Ga3AlSbPAs2 (Pm, No. 6), (001) in-plane biaxial strain of -1.5%; PET-MAD-S 1.6+D3(BJ) (machine-learned potential); energy difference ΔE with respect to the unstrained lattice 4.796 meV atom⁻¹; mean in-plane stress (negative in compression) -2.239 GPa
intermetallic SrGa2 (P6/mmm, No. 191); revTPSS; near-Fermi-level density of states (DOS, window half-width ≈ 0.2 eV) 0.444 states/eV per atom; mean magnitude of the group velocity on the Fermi surface 5.464 10⁵ m/s
Mo4SSeTe6, 2D form, biaxial strain ε_∥ = +1.5%; PET-MAD-S 1.6 (machine-learned potential); energy difference ΔE with respect to the unstrained lattice 4.526 meV atom⁻¹; mean in-plane 2D stress (positive = tensile) 2.652 N/m
ordered Ge0.25Si0.75 (Cmcm, No. 63); PET-OMat-S (machine-learned potential); K_0 80 GPa
Hf2P3I3 (Pm); PBE+D3(BJ); calculated VBM–CBM gap 0.2 eV
intermetallic Zn2La (Fd-3m, No. 227); PET-OMAD-S (machine-learned potential); elastic stiffness c11 99.58 GPa; elastic stiffness c12 40.64 GPa; elastic stiffness c44 -16.05 GPa
ordered Ge0.375Si0.625 (Cm, No. 8), (100) in-plane biaxial strain of +1.5%; HSE06@PBE; calculated VBM–CBM gap 0.7 eV
ordered Hf0.5Zr0.5C (P4/mmm, No. 123), keeping the HfTiC2 lattice; PET-MAD-S 1.6 (machine-learned potential); K_0 330 GPa
RuCoNi2Si8 (P2/m); DFT (PBE); smallest first-neighbour distance of nickel 2.350 Å; distance from Ni to its farthest first-shell neighbor 2.392 Å
WAs2O7 (P21/c, No. 14); DFT-LDA; smallest first-neighbour distance of arsenic 1.692 Å; distance from As to its farthest first-shell neighbor 2.322 Å
lithium niobium sulfide (LiNbS3) (R3c, No. 161); MACE-MPA-0+D3(BJ) (machine-learned potential); average volume per atom 18 Å3/atom
tetragonal BaTiO3 (P4mm, No. 99), (110) in-plane biaxial strain of -1.2%; GW (G0W0 from PBEsol); calculated minimum vertical band gap 3.854 eV; vs experimental value: unstrained BaTiO3 (tetragonal, P4mm): smallest direct gap = 3.05 eV (single crystal, 298 K, from k^2 extrapolation, optical absorption edge)
zinc oxide (ZnO) (P4/nmm, No. 129); r²SCAN+rVV10; average volume per atom 13 Å3/atom; vs experimental value: ZnO (P63mc): volume = 11.90 Å³/atom (293 K, diffraction)
Ga3P2As (Cc, No. 9), (001) in-plane biaxial strain of -2%; DFT (PBEsol); distance from Ga to its farthest first-shell neighbor 2.425 Å; ε_zz (z normal to the (001) plane) 0.943 %
niobium nitride (NbN) (Fm-3m, No. 225); r²SCAN+rVV10 (remark: without LO-TO splitting); top zone-centre optical mode 390 cm-1
bcc Ti; DFT (PBE) (remark: doubtful: the cell is unstable against strain in DFT); elastic stiffness c11 94.08 GPa; elastic stiffness c12 115.2 GPa; elastic stiffness c44 38.25 GPa